First-principles data

In2CrO6 (P-31m), -1.5% uniaxial strain along [0001] by PBE → theoretical Eg (direct) 0.590 eV
La2O3 (P6/mmm), ε_biax = +2% in the (0001) plane by HSE06@PBE → theoretical Eg (direct) 3.496 eV [experimental value: La2O3 (C-form, Ia-3): optical gap = 5.6 eV (film, onset of strong absorption, UV absorption edge)]
RuTiTe (F-43m) by GW (G0W0@PBE) → theoretical Eg (direct) 1.176 eV
Ti4LaPb2LiO12 (I4/mmm) by AM05 → theoretical Eg (direct) 1.976 eV
ordered Sn0.5Ge0.5O2 (Cmmm), ε_biax = +1.5% in the (001) plane by HSE06@PBE → theoretical Eg (direct) 2.594 eV
4H-SnSe2 (P6_3mc) by GW (G0W0@PBE) → theoretical Eg (direct) 0.980 eV [experimental value: SnSe2 (CdI2 type (C6), P-3m1): smallest direct gap = 1.62 eV (direct transition, optical absorption)]
zinc blende ZnSe (F-43m), uniaxially strained by -1% along [111] by GW (G0W0@PBE) → theoretical Eg (direct) 2.338 eV [experimental value: ZnSe (F-43m): band gap = 2.7 eV (p-type)]
MgCdSSe (P3m1), under biaxial strain of +1.5% in the (0001) plane, other dimensions fixed by revTPSS → theoretical Eg (direct) 1.766 eV
rutile MgF2 (P42/mnm) by HSE06@PBE → theoretical Eg (direct) 9.459 eV [experimental value: band gap = 12.4 eV (reflectance)]
SnSi2O6 (C2/c) by B3LYP → theoretical Eg (direct) 5.546 eV
moganite (SiO2) (C2/c), +2% uniaxial strain along [001], other dimensions held by r2SCAN → theoretical Eg (direct) 6.699 eV [experimental value: unstrained SiO2 (P42/mnm): optical gap = 8.75 eV (single crystal, 290 K, optical absorption threshold)]
rutile GeO2 (P42/mnm) by HSE06+D3(BJ) → theoretical Eg (direct) 3.533 eV [experimental value: band gap = 4.68 eV (rutile)]